Computed values

Ba2ZnWO6 (Fm-3m), +2.4% biaxial strain in the (110) plane by HSE06 → cell volume per atom 14 Å^3/atom; vs expt.: unstrained Ba2ZnWO6 (Fm-3m): volume 13.37 Å³/atom (diffraction)
AlN (R3m), at 5 GPa by MEAM (force field) → cell volume per atom 10 Å^3/atom; vs expt.: AlN (P63mc) at ambient pressure: volume 10.43 Å³/atom (diffraction)
Mo3WN2 (Pmm2) by r²SCAN+SOC → cell volume per atom 12 Å^3/atom
Sc3SiC (Pm-3m) by TPSS → cell volume per atom 17 Å^3/atom
Nb5In (P4/mmm), +1.2% biaxial strain in the (001) plane by r²SCAN+D3(BJ)-ATM → cell volume per atom 19 Å^3/atom
CsKAg2Te2 (P-3m1) by r²SCAN+D3(BJ) → cell volume per atom 34 Å^3/atom
Ti2VAu (P4_2/mmc) by OFR2 → cell volume per atom 15 Å^3/atom
Pb4Cd2S3Se3 (C2/m), +2.25% uniaxial strain along [010] by LDA → cell volume per atom 24 Å^3/atom
CdZnSeTe (I2_12_12_1) by Stillinger-Weber (force field) → cell volume per atom 28 Å^3/atom
AgNi2AlO4 (I-42m), -1.2% biaxial strain in the (110) plane by r²SCAN+rVV10 → cell volume per atom 12 Å^3/atom
ZrPdAuAl (Imm2) by HSE03 → cell volume per atom 17 Å^3/atom
TeSe2 (C2), -1.6% uniaxial strain along [010] by optPBE-vdW (remark: doubtful: it relaxed to a cell whose proportions differ from the given one's by over 8%) → cell volume per atom 30 Å^3/atom
ZnCd3S4 (P-43m) by AM05 → cell volume per atom 24 Å^3/atom
MgZr2Rh (P4mm) by LAK → cell volume per atom 20 Å^3/atom
stannite Cu2HgGeS4 (I-42m) by PET-OMat-S (machine-learned potential) → cell volume per atom 20 Å^3/atom; vs expt.: volume 19.84 Å³/atom (diffraction)
LaSb2O4I (P4/mmm) by r²SCAN+D3(BJ)-ATM → cell volume per atom 18 Å^3/atom